First-principles data

In experiments on unstrained Cu2HgSnSe4 (I-42m), the volume is 24.25 Å³/atom (diffraction).
Q: What does SevenNet-l3i5 (machine-learned potential) give for stannite-type Cu₂HgSnSe₄ (+1.5% uniaxial strain along [001])?
A: The volume is 25.6 A^3/atom.

Task: estimate the GGA-PBE result for tetragonal ordered Hf₀.₇₅Zr₀.₂₅O₂ [#121].
Answer: volume 11.4 A^3/atom

Q: What does SCAN give for zinc-blende AlP?
A: The volume is 20.5 A^3/atom.

Experimentally, unstrained NiMnSb (F-43m) has a volume of 17.35 Å³/atom (diffraction).
Q: What does GGA-PBE give for half-Heusler NiMnSb [F-43m] (-1.2% uniaxial strain along [001])?
A: The volume is 17.1 A^3/atom.